## Zr2S3Te (Pmn21, #31), -3% biaxial strain in the (010) plane
DFT (PBE) results
remark: doubtful
density of states within about 0.4 eV of the Fermi level: 0.407 states/eV per atom

## Hf2SnSiO8 (I-4m2)
DFT (PBEsol) results
shear modulus (Hill average): 68.29 GPa
Young's modulus (Hill average): 184.7 GPa
elastic constant C11: 329.4 GPa
elastic constant C13: 143.1 GPa
elastic constant C33: 439.6 GPa

## AuCuSb (P4/nmm)
PW91 results
density of states within about 0.2 eV of the Fermi level: 0.329 states/eV per atom

## yttrium lanthanum chloride YLaCl6 (P-6, #174), +1% biaxial strain in the (0001) plane
PET-OMat-S+D3(BJ) (machine-learned potential) results
volume: 25 Å³ per atom

## zirconium platinum sulfide ZrPtS4 (P2/m, #10), +1.5% uniaxial strain along [010]
HSE03 results
computed smallest direct gap: 1.505 eV

## HfSiO4 (F-43m), -1.5% biaxial strain in the (001) plane
DFT (PBE) results
lowest optical phonon at the zone centre (negative if imaginary): -31.60 cm⁻¹
mean electronic relative permittivity: 2.234
long-wavelength refractive index (mean over directions): 1.495
birefringence (extraordinary less ordinary index): 0.017
lab value: unstrained HfSiO4 (phase not stated): electronic permittivity 3.8

## Pt-Cu-In-Al compound Pt2Cu2InAl (P-6m2, #187)
DFT (PBE) results
formation energy: -0.4 eV per atom

## cobalt nickel silicide CoNi4Si10 (R-3m, #166), -0.75% uniaxial strain along [0001]
DFT (r2SCAN) results
density of states within about 0.4 eV of the Fermi level: 0.196 states/eV per atom
energy relative to the unstrained cell: 0.640 meV/atom
uniaxial stress, positive in tension: -2.258 GPa

## W-Ag compound WAg3 (I4/mmm, #139)
SevenNet-l3i5 (machine-learned potential) results
lowest optical phonon at the zone centre (negative if imaginary): 76.56 cm⁻¹

## cadmium beryllium selenide CdBe4Se5 (I-4m2, #119)
DFT (PBE) results
lowest optical phonon at the zone centre (negative if imaginary): 49.02 cm⁻¹

## tetragonal CaTiO3, -2.4% biaxial strain in the (001) plane
rigid-ion Morse (force field) results
volume: 11 Å³ per atom
lab value: unstrained CaTiO3 (I4/mcm): volume 11.76 Å³/atom (298 K, diffraction)

## hafnium titanium nitride HfTi2N3 (P-3m1, #164)
DFT (r2SCAN) results
remark: doubtful: it includes the strain energy of another functional's geometry
formation energy: -2.0 eV per atom